- Cr1 Ge1 Te3 in No. 148: N12-SX net spin moment 0.60 μB/atom [measured: saturation moment per atom = 0.6 μB (layered van der Waals honeycomb, single crystal, 2 K, isothermal magnetization)]
- intermetallic Fe₂PtPd in No. 123, biaxially strained by +0.8% in the (001) plane: vdW-DF net spin moment 1.68 μB/atom
- intermetallic Ti₂PdAl₃ in No. 166: PBEsol+SOC net spin moment 0.26 μB/atom
- intermetallic MnFeInGa in No. 47: r²SCAN+SOC net spin moment 1.50 μB/atom
- manganese carbide Mn₂C in No. 140: r²SCAN+SOC net spin moment 1.70 μB/atom
- Se1 Te1 V1 in No. 10: HSEsol net spin moment 0.41 μB/atom
- CoPt2Ni in C2/m: DFT-HSE06 net spin moment 1.09 μB/atom
- L12 Mn₃Ge: DFT-r2SCAN net spin moment 2.34 μB/atom [measured: Mn3Ge (D0_22, I4/mmm): saturation moment per atom = 0.23 μB (298 K, composition Mn3.4Ge)]